- demicheleite-(Br) (BiSBr): r2SCAN+D3(BJ) lowest zone-center optical phonon frequency (negative if imaginary) 26.94 cm^-1
- ordered Al0.2Ga0.8As (space group R3m, no. 160): GFN1-xTB (tight binding) atomic volume 23.6 A^3/atom
- CdCl2 (space group R-3m, no. 166), (0001) in-plane biaxial strain of +1.5%: PET-OMat-S+D3(BJ) (machine-learned potential) atomic volume 25.6 A^3/atom; vs observed: unstrained CdCl2 (R-3m): volume = 24.94 Å³/atom (diffraction)
- BaTiO3 (space group Amm2), +1.2% biaxial strain in the (001) plane: rigid-ion Morse (force field) (remark: doubtful) atomic volume 13.0 A^3/atom; vs observed: unstrained BaTiO3 (Amm2): volume = 12.87 Å³/atom (diffraction)
- Na4AgCl5 (space group Immm): GLLB-SC average electron effective mass 0.64 m_e
- NiAl (space group R-3m, no. 166), starting from the CuPt-type structure: DFT (r2SCAN) calculated bandgap 0.00 eV; vs observed: NiAl (CsCl structure, Pm-3m): band gap = 0 eV (metallic, no gap)
- TiSi2C2Sn (space group P3m1), at 8 GPa: DFT-PBEsol atomic volume 13.4 A^3/atom
- ZrSi2N4 (space group Pm, no. 6): PET-OMAD-S (machine-learned potential) atomic volume 12.1 A^3/atom
- ordered HgS0.2Te0.8 (space group R3m, no. 160): Stillinger-Weber (force field) arithmetic mean of the Voigt and Reuss shear moduli 15.48 GPa, E_VRH 41.79 GPa, C11 69.23 GPa, C12 36.69 GPa, C13 33.42 GPa, C33 71.71 GPa
- AuIn2 (space group Fm-3m, no. 225): DFT (r2SCAN) atomic volume 23.7 A^3/atom; vs observed: volume = 22.91 Å³/atom (diffraction)
- Hg4S2SeTe (space group P3m1, no. 156), P3m1 ordered phase, 40% dissimilar pairs: PBE+D3 atomic volume 29.6 A^3/atom
- Cu6SnMoS8 (space group Pm, no. 6), +1% biaxial strain in (001), no Poisson relaxation: DFT-PBEsol (remark: doubtful: the gap is so narrow that the bands may be crossed or inverted) calculated Eg^dir 0.538 eV
- Ba2TiTaO6 (space group P4/mmm, no. 123), (001) in-plane biaxial strain of -2.25%: DFT-PBE atomic volume 13.2 A^3/atom
- La5Sb3 (space group P63/mcm, no. 193), in the La5Pb3 lattice: RPBE mean density of states in a window of roughly ±0.4 eV centred on EF 1.164 states/eV per atom
- MnCr2O4 (space group F-43m, no. 216), (001) in-plane biaxial strain of -1%: DFT-PBEsol magnetic moment 0.86 Bohr magnetons per atom; vs observed: unstrained MnCr2O4 (phase not stated): saturation moment per atom = 0.171 μB (4.2 K, measured at 10 kOe)
- AuCu3Ge4 (space group P2/m, no. 10), uniaxially strained by +1.5% along [100]: DFT (LDA) mean density of states in a window of roughly ±0.2 eV centred on EF 0.349 states/eV per atom
- trigonal Se (space group P3221): hybrid DFT (HSE06) calculated Eg^dir 1.112 eV; vs observed: smallest direct gap = 1.95 eV (at an unstated temperature)
- Cu2FeSnSe4 (space group I-42m): DFT-PBEsol (remark: not the ground state) magnetic moment 0.45 Bohr magnetons per atom
- C49 TiSi2 (space group Cmcm, no. 63): DFT (r2SCAN) ρ_calc 4.066 g/cm³, average nearest-neighbor distance 2.489 angstrom, cell parameter a 3.528 angstrom, length of lattice vector b 13.51 angstrom, cell length c 3.565 angstrom, Ti-site bond length averaged over the 10 nearest neighbours 2.658 angstrom; vs observed: density = 3.85 g/cm³ (C49, X-ray); TiSi2 (Cmcm): a = 3.55, b = 13.49, c = 3.55 Å (film, X-ray diffraction, on the paper's own axes)
- Sn3C2Ge (space group P3m1): TPSS (remark: doubtful: it includes the strain energy of another functional's geometry) formation energy per atom 0.66 eV/atom
- MgZn2O3 (space group P3m1, no. 156): DFT-PBE average electron effective mass 0.21 m_e
- SrCaC2O6 (space group Pmc21, no. 26), (001) in-plane biaxial strain of +1.5%: r2SCAN+D4 (remark: doubtful) reciprocal of the direction-averaged inverse hole effective mass 3.805 m_e
- InP (space group P-6m2, no. 187): HSE06+D3(BJ) calculated bandgap 0.00 eV; vs observed: InP (cubic (-43m), F-43m): band gap = 1.35 eV
- MnCoFe6 (space group Pmm2, no. 25): MEAM (force field) lowest zone-center optical phonon frequency (negative if imaginary) 117.5 cm^-1
- SnSb2Te4, freestanding sheet: DFT-PBE average electron effective mass 0.10 m_e
- Ti2Mo2CN (space group I-4m2, no. 119): WC mean density of states in a window of roughly ±0.2 eV centred on EF 0.827 states/eV per atom
- ZrIr6Ge3Si3 (space group P-6m2): DFT-PBE atomic volume 15.6 A^3/atom
- La2Ni2GaAs (space group Imm2, no. 44): DFT-PBEsol atomic volume 20.4 A^3/atom
- Ca3NiReSe7 (space group I4mm): DFT-PBEsol atomic volume 22.7 A^3/atom
- CdAl2SnO6 (space group P-6m2): SevenNet-l3i5 (machine-learned potential) (remark: without LO-TO splitting) highest-frequency Γ mode without LO–TO splitting 710 cm^-1
- VMo2Mn6Ni3 (space group R-3m): DFT-PBE formation energy per atom 0.06 eV/atom
- TiW3Al2C2 (space group P-6m2, no. 187): MACE-MPA-0 (machine-learned potential) formation energy per atom -0.25 eV/atom